Simulation summary

Compound & Space group & Method & Result & observed \\
\hline
NaHS & P3112 & hybrid DFT (HSE06) & computed minimum vertical gap between the valence and conduction bands 4.07 eV & - \\
MgCs2BrCl3 & Pnma & HSEsol & computed minimum vertical gap between the valence and conduction bands 5.97 eV; D_calc 3.23 g/cm3; decomposition energy ΔEd (compound minus competing phases) 33 meV/atom & - \\
rubidium beryllium phosphate & F-43m & hybrid DFT (HSE06) & computed minimum vertical gap between the valence and conduction bands 7.00 eV & - \\
gamma-GeSe & P63mc & hybrid DFT (HSE06) & computed minimum vertical gap between the valence and conduction bands 0.42 eV & GeSe (Pnma): smallest direct gap = 1.15 eV (single crystal, room-temperature absorption) \\